ZrSiO₄ (space group Cmmm) by PBE -> calculated VBM–CBM gap 1.4 eV [expt.: ZrSiO4 (I41/amd): band gap 7.1 eV (estimate from synchrotron-excited luminescence spectra)]
Ag₄ClI₃ (space group P3m1), under uniaxial strain of +1% in the [112̄0] direction by LDA -> calculated VBM–CBM gap 0.8 eV
TaMnGa2 (space group Cmmm) by PET-OMat-S (machine-learned potential) -> bulk modulus B_0 122 GPa
BiSbSe₃ (space group R3m), under biaxial strain of -0.5% in the (0001) plane by PBE+D3(BJ) -> strain along the (0001) plane normal 0.534 %
α-HgI2 (space group P42/nmc), -1.2% biaxial strain in the (001) plane by PBE+D3(BJ) (remark: doubtful) -> mean electronic dielectric constant ε_∞ 6.311, long-wavelength index of refraction (isotropic average) 2.512 [expt.: unstrained HgI2 (P42/nmc): refractive index 2.7 (at 589 nm, higher of two listed values)]
BaCdF₂Cl₂ (space group R3̄m), constrained to the BaHgF₂Cl₂ lattice by PBEsol (remark: without LO-TO splitting) -> highest Γ-point phonon frequency 330 cm⁻¹
TaCrN₂ (space group P4/mmm) by revTPSS -> E_f -0.8 eV/atom
CdCl₂ (space group P3̄m1) by r2SCAN+D3(BJ) -> E_f -1.4 eV/atom [expt.: CdCl2 (R-3m): formation enthalpy -391.5 kJ/mol (298 K)]
Mn₃Sn (space group I4/mmm), under biaxial strain of +1.2% in the (001) plane by PBEsol -> cell length a 3.909 Å, length of lattice vector c 7.218 Å, calculated density 8.537 g/cm^3, mean nearest-neighbour distance 2.660 Å, shortest center-to-vertex distance in the Sn coordination polyhedron 2.660 Å, d_max from Sn to its first coordination shell 2.764 Å
CrNbSe4, sheet by LDA -> mean density of states in a window of roughly ±0.2 eV centred on E_F 0.467 states/eV per atom, spin polarization around the Fermi energy 11.48 %, highest spin magnetic moment among all atomic sites 2.472 μ_B
WMoSe4 (space group P-3m1), -1.5% uniaxial strain along [11-20] by HSE06@PBE -> calculated VBM–CBM gap 1.2 eV [expt.: Mo0.5W0.5Se2 (monolayer, P63/mmc): optical gap 1.57 eV (monolayer, 300 K, photoluminescence)]
In₂NP (space group P4̄m2) by vdW-DF-C09 -> volume per atom 21 A^3/atom
Na₂TaNbO₆ (space group C2) by r2SCAN+rVV10 -> hole effective mass m_h* harmonically averaged over directions 2.540 m0
Mo₂S₃Se (space group P3m1), [11̄00] axis strained by +3%, remaining dimensions unchanged by GFN1-xTB (tight binding) (remark: doubtful: it relaxed to a cell whose proportions differ from the given one's by over 8%; without LO-TO splitting) -> highest Γ-point phonon frequency 388 cm⁻¹
TaC (space group P63/mmc) by PBE (remark: doubtful: it includes the strain energy of another functional's geometry) -> ΔE relative to the B1 phase 172.5 meV/atom
TaRu (space group R3̄m) by rev-vdW-DF2 (remark: doubtful: it includes the strain energy of another functional's geometry) -> total energy with respect to the P4/mmm structure 294.9 meV/atom
AuAlO3 (space group C2/c) by HSE06@PBE -> calculated lowest direct bandgap 3.350 eV
3R-MoSSe (space group R3m) by MACE-MPA-0+D3(BJ) (machine-learned potential) (remark: without LO-TO splitting) -> highest Γ-point phonon frequency 432 cm⁻¹ [expt.: MoSSe (Janus 2H-type monolayer, P3m1): highest zone-centre phonon 441 cm⁻¹ (monolayer, 298 K, Raman)]
In₃PAs₂ (space group Imm2) by PET-OMat-S (machine-learned potential) -> volume per atom 29 A^3/atom
GeSi₇ (space group Amm2), under biaxial strain of +1% in the (100) plane, other dimensions fixed by rSCAN -> hole effective mass m_h* harmonically averaged over directions 0.194 m0
AgZn₂GaO₄ (space group P2/m) by PBEsol -> calculated density 6.862 g/cm^3, mean nearest-neighbour distance 2.008 Å, cell length a 5.406 Å, lattice constant b 2.958 Å, length of lattice vector c 6.243 Å, β (conventional cell) 115.5 deg
NiCuAl2 (space group P4/mmm), -1.5% biaxial strain in the (110) plane by PBE -> cell length a 2.907 Å, length of lattice vector c 5.886 Å, calculated density 5.886 g/cm^3, mean nearest-neighbour distance 2.487 Å, shortest center-to-vertex distance in the Cu coordination polyhedron 2.546 Å, d_max from Cu to its first coordination shell 2.943 Å
SnGeSi₂O₈ (space group P3), under biaxial strain of +2.4% in the (0001) plane by rigid-ion Morse (force field) -> strain energy 7.749 meV/atom, mean in-plane stress (negative in compression) 2.521 GPa
ZrTi₃O₈ (space group Immm) by PBE -> conduction-band effective mass 0.98 m0